Simulation summary

Task: estimate the r2SCAN+rVV10 result for Pb₃HgTe₄ (lead mercury telluride) [R3m].
Answer: hole mass (harmonic mean over directions) 0.444 m_e

Q: What does hybrid DFT (HSE06) give for Li₂BaSbP [I4mm] (remark: doubtful: it includes the strain energy of another functional's geometry)?
A: The formation energy is -0.89 eV per atom.

Q: What does DFT (r2SCAN) give for tetragonal SrCuO₂ (+2.25% uniaxial strain along [100], other dimensions held) (remark: without LO-TO splitting)?
A: The highest zone-center phonon frequency is 507 cm⁻¹.
As measured, unstrained SrCuO2 (Cmcm) has a highest zone-centre phonon of 580 cm⁻¹ (single crystal, polarized far-infrared reflectivity fit).

Task: estimate the SevenNet-l3i5 (machine-learned potential) result for Cd2SiGePSbAs2 [P1].
Answer: shear modulus (Hill average) 17.15 GPa, Young's modulus (Hill average) 46.24 GPa, highest zone-centre vibration of the computed cell 420.4 cm⁻¹, energy of mixing from Cd2Si2PSbAs2 and Cd2Ge2PSbAs2 in the C2 structure -4.198 meV/atom, Poisson's ratio (Hill average) 0.348 and longitudinal speed of sound in a polycrystal 3.851 km/s

Q: What does DFT (r2SCAN) give for Y₂AsTe [R3̄m] (on the lattice of Y2PTe)?
A: The resistivity from phonons at 300 K (in the basal plane) is 18.17 μΩ cm, the resistivity from phonons at 300 K (along c) is 35.27 μΩ cm, the electron-phonon coupling constant λ is 0.284 and the electrons' mean free path at 300 K is 9.459 nm.

Q: What does PET-MAD-S 1.6 (machine-learned potential) give for In₅GaAs₃Bi₃ [P3m1]?
A: The bulk modulus is 44 GPa.

Task: estimate the HSE12s result for Sn₅C (tin carbide) [P3m1].
Answer: density of states within about 0.2 eV of the Fermi level 0.169 states/eV per atom

Q: What does N12 give for PbHfO3 [C2/m]?
A: The volume is 14.9 Å³ per atom.
As measured, PbHfO3 (Pbam) has a volume of 14.10 Å³/atom (100 K, diffraction).

Q: What does r2SCAN+D3(BJ)-ATM give for intermetallic YSc₅Al₄ [P4/mmm]?
A: The formation energy is -0.39 eV per atom.

Q: What does hybrid DFT (HSE06) give for Cu₂CdO₄ (copper cadmium oxide) [I4₁/amd]?
A: The calculated smallest direct gap is 2.711 eV.

Q: What does LDA (VWN) give for intermetallic Pt₅Ag [P4/mmm] (remark: doubtful)?
A: The density of states within about 0.2 eV of the Fermi level is 1.459 states/eV per atom.

Task: estimate the hybrid DFT (HSE06) result for CsRbLi4BiSb [Pmm2].
Answer: mean distance from Bi to its 6 nearest neighbours 2.857 Å